GGA-PBEsol gives TiWN in P3m1 (using the TiWC cell parameters) a mean nearest-neighbour distance of 2.092 Å and a mean bond length between the N site and its 6 nearest neighbours of 2.101 Å.

MACE-MPA-0 (machine-learned potential) gives Cs2ZrWCl6 in P-3m1 (remark: doubtful: it relaxed to a cell whose proportions differ from the given one's by over 8%) a volume of 28.8 Å³ per atom.

r²SCAN gives PbTi2SiO8 in P3m1 (4 GPa) a calculated band gap of 2.58 eV.

CHGNet 0.3.0 (machine-learned potential) predicts that HfNbO4 in R-3m has a volume of 10.8 Å³ per atom.

GGA-PBE gives NaCrMoS4 in P2/m (remark: doubtful) a crystal density of 3.545 g cm⁻³, a mean nearest-neighbour distance of 2.461 Å, a lattice parameter a of 5.754 Å, a b-axis lattice constant of 3.394 Å, a lattice constant c of 7.418 Å and an angle β between the conventional lattice vectors a and c of 104.7 degrees.

PET-OMAD-S (machine-learned potential) gives TaNb3N4 in P-6m2 (+0.75% uniaxial strain along [0001]) a volume of 10.7 Å³ per atom.

GGA-PBEsol gives PtSi in P4/nmm a compression modulus of 203 GPa.

SevenNet-0+D3(BJ) (machine-learned potential) predicts that half-Heusler TiNiSn in F-43m (+1.5% biaxial strain in the (001) plane) has a volume of 17.1 Å³ per atom. As measured, unstrained TiNiSn (F-43m) has a volume of 17.47 Å³/atom (diffraction).

GGA-PBEsol gives Li2CdSnS4 in Pmn2_1 (+3.6% biaxial (001) strain at constant perpendicular cell length) a min. optical phonon freq. at Γ (imag. as negative) of 44.86 cm⁻¹, an average high-frequency dielectric constant of 5.018 and a mean long-wavelength refractive index of 2.240.

MS2 predicts that Os3Si in Fm-3m has a volume of 13.6 Å³ per atom.

GGA-PBEsol predicts that TiSi3O8 in C222 has a crystal density of 3.860 g cm⁻³, a mean nearest-neighbour distance of 1.793 Å, a lattice parameter a of 5.046 Å, a b-axis lattice constant of 8.776 Å, a lattice constant c of 5.054 Å and a mean bond length between the Si site and its 6 nearest neighbours of 1.796 Å.

GGA-PBEsol predicts that beta′-AgZn in Pm-3m (remark: doubtful) has a Hill shear modulus of 26.99 GPa, a Hill Young's modulus EH of 75.16 GPa, an elastic stiffness constant C11 of 123.3 GPa and a VRH Poisson's ratio of 0.392. When it is measured, the C11 is 101.9 GPa (ultrasonic pulse-echo data of Matsuo 1980).